orthorhombic YTiO3 / r²SCAN+U / computed least direct gap 1.27 eV / computed band gap with spin-orbit coupling 1.20 eV [measured: band gap 1.0 eV (orthorhombic perovskite, Mott gap), band gap 1.0 eV (perovskite, Mott insulator)]
disodium telluride [Fm-3m] / HSE / computed least direct gap 2.88 eV
InSe3 [P2/c] / HSE / computed least direct gap 2.05 eV / density 4.09 g/cm³ / energy above competing phases 71 meV/atom
cesium zinc fluoride (Cs2Zn3F8) [C2/m] / HSE / computed least direct gap 6.71 eV / computed band gap with spin-orbit coupling 6.48 eV / density 4.36 g/cm³ / energy above competing phases 16 meV/atom
Zn2SiSe4 [I-42m] / HSE / computed least direct gap 3.21 eV / computed band gap with spin-orbit coupling 3.03 eV / density 4.63 g/cm³ / energy above competing phases 22 meV/atom
SrHf(BO3)2 [R-3] / HSE / computed least direct gap 7.18 eV / computed band gap with spin-orbit coupling 7.07 eV
As2Te2Se [R-3m] / rev-vdW-DF2 / computed least direct gap 0.33 eV
Sr3GaN3 [P63/m] / HSE / computed least direct gap 1.53 eV
calcium bromide (CaBr4) [C2/m] / HSE / computed least direct gap 3.16 eV
potassium copper zinc telluride (KCuZnTe2) [I-4m2] / r²SCAN+rVV10 / computed least direct gap 1.40 eV
CuGa3P2Se2 [Fmm2] / HSE / computed least direct gap 1.56 eV
Ca2Cd2TeSe3 [C2] / HSEsol / computed least direct gap 2.66 eV / computed band gap with spin-orbit coupling 2.52 eV / density 4.25 g/cm³ / energy above competing phases 208 meV/atom
KNaGdTaO5 [P4/nmm] / HSE / computed least direct gap 4.86 eV
In3AsP2 [Cc] / HSE / computed least direct gap 1.00 eV
manganese tungsten oxide (Mn3WO6) [R-3] / HSE / computed least direct gap 2.75 eV / computed band gap with spin-orbit coupling 2.67 eV
AsPO5 [P41212] / HSE / computed least direct gap 4.72 eV
sodium thallium oxide (NaTlO2) [R-3m] / HSE / computed least direct gap 1.95 eV
lithium magnesium indium telluride (LiMg2InTe4) [I-42m] / HSE06+D3 / computed least direct gap 2.81 eV / density 4.47 g/cm³ / energy above competing phases 37 meV/atom
silver plumbite [C2/c] / HSE / computed least direct gap 2.65 eV / computed band gap with spin-orbit coupling 2.18 eV
zinc hafnium oxide (Zn2HfO4) [C2/m] / HSE / computed least direct gap 4.55 eV / density 6.86 g/cm³ / energy above competing phases 56 meV/atom
indium zirconium selenide (In2ZrSe3) [P2_1/m] / HSE / computed least direct gap 0.66 eV
CoAs2O6 [P-31m] / HSE / computed least direct gap 4.03 eV
AgInSiS4 [I-4] / HSE / computed least direct gap 3.27 eV
strontium metagermanate [Pm-3m] / HSE / computed least direct gap 2.73 eV [measured: smallest direct gap 3.5 eV (cubic perovskite)]
GeO2 [Fdd2] / HSE / computed least direct gap 5.48 eV [measured: GeO2 (rutile, P42/mnm): band gap 4.6 eV]
scandium carbide (Sc4C3) [I-43d] / HSE / computed least direct gap 0.97 eV
aluminum tin oxide (Al4SnO8) [C2/m] / HSE / computed least direct gap 5.61 eV / density 4.30 g/cm³ / energy above competing phases 31 meV/atom
sulvanite-type copper tantalum selenide [P-43m] / HSE / computed least direct gap 3.03 eV
In4GeSb2Te [I-42m] / HSE / computed least direct gap 0.38 eV
monoclinic barium disilicate / HSE / computed least direct gap 6.57 eV
CaC4O4 [I4/mcm] / HSE / computed least direct gap 3.92 eV
magnesium mercury telluride (MgHg3Te4) [P-43m] / HSEsol / computed least direct gap 0.73 eV / computed band gap with spin-orbit coupling 0.43 eV / density 7.00 g/cm³ / energy above competing phases 10 meV/atom